Calculated properties

Formula; Symmetry; Case; Functional; Longitudinal speed of sound in a polycrystal [km/s]; Transverse speed of sound in a polycrystal [km/s]; Elastic Debye temperature [K]; expt.
Ca₃F₃P; #221; -; PET-MAD-S 1.6 (machine-learned potential); 6.356; 3.916; 466.2; -
antiperovskite BPbSc₃; -; -; DFT (PBEsol); 5.518; 3.466; 420.0; -
Ta; Im-3m; at 2 GPa; PET-MAD-S 1.6 (machine-learned potential); 3.358; 1.480; 190.2; "Ta (Im-3m) at ambient pressure: transverse speed of sound 2 km/s (293 K), Debye temperature 245 K (representative value); Ta (bcc, Im-3m) at ambient pressure: longitudinal speed of sound 4100 m/s"
C15 CaNi₂; #227; -; PET-OMat-S (machine-learned potential); 5.120; 2.740; 366.5; -
Ni₂Co₂₁B₆ (nickel cobalt boride); #225; -; MACE-MPA-0 (machine-learned potential); 6.561; 3.416; 532.0; -
gamma′-Co₃Nb; -; at 7.5 gigapascals; PET-OMAD-S (machine-learned potential); 6.935; 3.849; 570.9; -
CaF2-type cobalt disilicide; -; -; GFN1-xTB (tight binding); 7.028; 3.013; 423.9; Debye temperature 520 K (calorimetric, low-temperature specific heat)
perovskite-type BInSc₃; -; -; PET-OMat-S (machine-learned potential); 5.756; 3.356; 404.0; -
B2 MgSc; -; -; CHGNet 0.3.0 (machine-learned potential); 4.066; 1.695; 201.0; -
HfN; P-6m2; -; RPBE; 5.593; 3.195; 457.4; HfN (B1, Fm-3m): Debye temperature 421 K (calorimetric, computed per mole of metal atoms only, low-temperature specific heat)
fluorite-type CuAl2; Fm-3m; -; PET-MAD-S 1.6 (machine-learned potential); 6.774; 3.973; 521.0; CuAl2 (I4/mcm): Debye temperature 402 K (single crystal, from elastic constants, pulse-echo-overlap elastic constants at 4.2 K)
CsCl-type NiZr; -; -; PET-MAD-S 1.6 (machine-learned potential); 4.361; 1.534; 204.7; NiZr (CrB type, Cmcm): Debye temperature 270 K